compound & space group & experiment & theory & remark & result \\
\hline
monoclinic Co$_{3}$BO$_{5}$ & P2$_{1}$/m & Co3BO5 (Pbam): volume = 9.47 Å³/atom (diffraction) & the learned potential PET-OMATPES, at its own relaxed structure and not DFT's & - & equilibrium volume predicted by a machine-learned interatomic potential 9.25 Å³/atom; MLIP formation energy (MLIP-relaxed structures) -1.538 eV atom⁻¹; MLIP energy above competing phases (MLIP-relaxed structures) 95 meV/atom \\
cubic Tl$_{2}$GeBr$_{6}$ & Fm-3m & - & HSE06 & - & theoretical band gap 1.38 eV \\
Ti2Fe3SbTe & Fd-3m & - & PBEsol & the magnetic order is undecided & maximum local magnetic moment 0.70 μB; μ_0M_s 0.17 T; absolute DOS spin polarization at E$_{F}$ 69 %; energy of the lowest non-ferromagnetic order relative to the ferromagnetic state 4 meV per magnetic atom \\
monoclinic K$_{2}$Ga$_{3}$Te$_{4}$ & C2/m & - & r2SCAN+rVV10 & - & net spin moment 0.00 μB per atom \\
orthorhombic Sm(OH)F$_{2}$·H$_{2}$O & Amm2 & - & vdW-DF-cx & 4f moments left out & net spin moment 0.00 μB per atom \\
MgMn2Co4Zn & P4/mmm & - & r²SCAN & - & maximum local magnetic moment 3.18 μB; μ_0M_s 1.37 T; absolute DOS spin polarization at E$_{F}$ 41 %; energy of the lowest non-ferromagnetic order relative to the ferromagnetic state 52 meV per magnetic atom \\
SrAl2Se4 & I422 & - & r2SCAN+rVV10 & - & net spin moment 0.00 μB per atom \\
triclinic Ge$_{2}$H$_{3}$I$_{3}$ & P1 & - & rev-vdW-DF2 & - & formation energy from the elements -0.09 eV atom⁻¹ \\
orthorhombic CaGa$_{2}$O$_{4}$ & Pmmn & - & a learned potential, which relaxed it where DFT didn't & - & equilibrium volume predicted by a machine-learned interatomic potential 11.64 Å³/atom; formation energy (MLIP relaxation, no DFT) -2.589 eV atom⁻¹; distance to the convex hull for the structure optimised solely with a machine-learnt potential 23 meV/atom \\
trigonal VO & P3m1 & VO (Fm-3m): volume = 8.74 Å³/atom (diffraction) & r2SCAN+U & - & cell volume per atom 10.2 Å³/atom \\
NdMg3Pt3In3 & P-6m2 & - & r²SCAN & 4f moments left out & net spin moment 0.00 μB per atom \\
tetragonal MgV$_{2}$O$_{4}$ & I4$_{1}$/a & MgV2O4 (magnesiocoulsonite, Fd-3m): density = 4.31 g/cm³ & r2SCAN+U & - & density 4.22 g/cc; decomposition energy (negative if stable) -38 meV/atom \\